{"compound": "hexagonal close-packed molybdenum", "method": "PBEsol+SOC", "DOS near EF (about ±0.2 eV) [states/eV per atom]": 1.284, "average band velocity magnitude at EF [10⁵ m/s]": 5.089, "E − E_bcc [meV atom⁻¹]": 446.7}
{"compound": "NbVRu₃Si₂", "space_group": "R3m, rhombohedral", "system": "biaxially strained by +3% in the (0001) plane, cell otherwise fixed", "method": "DFT-PBEsol", "DOS near EF (about ±0.2 eV) [states/eV per atom]": 0.120, "energy relative to the unstrained structure [meV atom⁻¹]": 41.82, "mean in-plane stress σ∥ (positive = tensile) [GPa]": 14.57}
{"compound": "NiPt", "space_group": "Pmma, orthorhombic", "method": "MS1", "DOS near EF (about ±0.2 eV) [states/eV per atom]": 0.629, "average band velocity magnitude at EF [10⁵ m/s]": 4.065, "spin polarization ratio near the Fermi energy [%]": -34.41, "maximum site-projected spin moment [μB]": 1.142, "experiment": "Ni0.5Pt0.5 (alloy, Fm-3m): ordered moment 0.28 μB (for Ni, magnetic diffuse neutron scattering)"}
{"compound": "Mg2ScAs2", "space_group": "P-3m1", "method": "DFT (LDA)", "DOS near EF (about ±0.2 eV) [states/eV per atom]": 0.458}